DFT results

PET-OMat-S (machine-learned potential) run on BaHCl in P4/nmm finished: V/N = 23.9 Å3/atom; vs measured: volume 23.32 Å³/atom (diffraction)
r2SCAN run on Zr₄NiGa intermetallic in I422, Mn_Ni, substituted fraction x = 1/4 finished: DOS within ~0.4 eV of E_F = 1.058 states/eV per atom, spin polarisation near the Fermi level = -0.12 %, total spin magnetic moment of the cell = 2.263 μ_B, maximum site-projected spin moment = 3.364 μ_B
rVV10 run on molybdenum vanadium tin sulfide (Mo₂VSnS₈) in P3m1, In_Mo (site 1 of 2), substituted fraction x = 1/6 (remark: doubtful) finished: total spin magnetic moment of the cell = 2.581 μ_B
r²SCAN+D3(BJ)-ATM run on Ag₉Cu₃Sn₄ intermetallic in Pm, neutral Hᵢ, relative to the pure elements, supercell of 32 atoms finished: ΔE_f = 0.70 eV
MACE-MPA-0 (machine-learned potential) run on MnAuCuAl intermetallic in F4̄3m, (110) surface plane, 4.3 Å slab finished: E_surf = 1.11 J/m²
r2SCAN run on Ba2AlTe4 in P21/m (remark: doubtful) finished: DOS within ~0.4 eV of E_F = 0.030 states/eV per atom
mBEEF run on Mg6Ir in Cmcm, neutral C interstitial, 42-atom cell finished: DOS within ~0.4 eV of E_F = 0.413 states/eV per atom
PBEsol run on ordered ZnSe₀.₅Te₀.₅ in P4̄m2, Cl_Se, substituted fraction x = 1/8 finished: substitutional energy = 1.12 eV
PBEsol run on LaO₆RuSb in P312, (112̄0) surface plane, 5.3 Å slab finished: ionisation energy = 5.43 eV
LDA run on Fe2CoNi in R3m, (11-20) surface, 3.7 Å film finished: WF = 4.09 eV
r2SCAN run on zirconium arsenide (Zr₃As₂) in Pnma finished: V/N = 20.2 Å3/atom
r2SCAN run on titanium germanide (Ti₂Ge) in P6₃/mmc, (112̄0) surface plane, 13.4 Å slab finished: calculated band gap = 0.00 eV
WC run on B1 aluminum nitride, Mo_Al, substituted fraction x = 1/27 finished: total spin magnetic moment of the cell = 3 μ_B, maximum site-projected spin moment = 1.823 μ_B
HSE12s run on Mg₄Zr₅ intermetallic in I4/mmm, (100) surface plane, 9.4 Å slab finished: calculated band gap = 0.00 eV
r2SCAN run on TiPt₂Ga intermetallic in Pmmn, Zn_Ga, substituted fraction x = 1/8 finished: lattice constant a = 4.616 Å, b-axis length = 5.521 Å, unit-cell edge length c = 4.701 Å, ⟨d_NN⟩ (dopant site, 12-fold coordination) = 2.760 Å, relative change in volume per atom = -0.247 %
PET-OMAD-S (machine-learned potential) run on SrZn2Al2 in I4/mmm (remark: without LO-TO splitting) finished: highest-frequency Γ mode without LO–TO splitting = 255 cm^-1
HSE06 run on W2MoAl in Ama2, V substituting for Mo, 1 in 8 finished: substitutional energy = -0.29 eV
r2SCAN run on L10 MnPt, W_Pt, substituted fraction x = 1/16 (remark: doubtful: the run may have ended in a false, metastable or unconverged electronic or spin state) finished: DOS within ~0.4 eV of E_F = 0.463 states/eV per atom, maximum site-projected spin moment = 4.003 μ_B
r²SCAN+SOC run on Sc2Zr2BiAs in I4mm, neutral Zr-on-Sc antisite (9-fold site), 30-atom cell finished: DOS within ~0.4 eV of E_F = 0.797 states/eV per atom
PBEsol run on UIrAl intermetallic in P6̄2m, (101̄0) surface plane, 17.7 Å slab finished: DOS within ~0.2 eV of E_F = 1.787 states/eV per atom, spin polarisation near the Fermi level = 54.19 %, maximum site-projected spin moment = 1.923 μ_B
PET-OMAD-S (machine-learned potential) run on Ti₆CuZn intermetallic in P4/mmm, neutral Va_Ti (next to 2 Cu, 8 Ti and 2 Zn), relative to the pure elements, supercell of 32 atoms finished: ΔE_f = 1.65 eV
r²SCAN+D3(BJ) run on gamma′-gallium(II) selenide, two-dimensional structure, 1 ML finished: ⟨d_NN⟩ = 2.444 Å, geometric thickness (center to center of the outermost atoms) = 4.737 Å, lattice constant a = 3.763 Å
rev-vdW-DF2 run on ordered In₁.₅Ga₀.₅Te₅ in Cm finished: ΔE_f = -0.20 eV/atom
r2SCAN run on HfGe3O8 in P2/m, Ag substituting for Ge (site 2 of 2), 1 in 12 finished: substitutional energy = 6.81 eV
DD-PBE0 run on lithium carbonate in P6₃/mcm finished: calculated largest spacing between adjacent energy levels near the Fermi level = 8.160 eV, calculated energy separation between the highest filled and lowest empty states = 8.160 eV; vs measured: Li2CO3 (C2/c): optical gap 7.5 eV (roughly, between 7.1 and 7.6 eV by the onset's assumed shape, at 295 K, by reflection electron energy loss spectroscopy)
HSE12s run on Zn₃In intermetallic, (001) slab, approximately 8 Å thick, with Pb on the outermost In sites finished: WF = 4.20 eV
r2SCAN run on CaRu2O6 in P-31m, (11-20) surface, 5.2 Å film finished: EA = 4.49 eV
EV93 run on F₂O₃Sr₄ in C2/m, (001) surface plane, 15.3 Å slab finished: ionisation energy = 4.07 eV
MACE-MPA-0 (machine-learned potential) run on Zr3Ti3NbN7 in R3m finished: ΔE_f = -1.62 eV/atom
HSE06 run on MgNbRuIr intermetallic in F4̄3m, neutral Va_Ru, supercell size: 32 atoms finished: calculated energy separation between the highest filled and lowest empty states = 0.000 eV
SG4 run on MgV₂Rh₃ intermetallic in P4/mmm, (101) surface plane, 10.9 Å slab finished: WF = 4.12 eV
vdW-DF2 run on Pd₃PtNi₄Sn₈ intermetallic in I4mm finished: ΔE_f = -0.09 eV/atom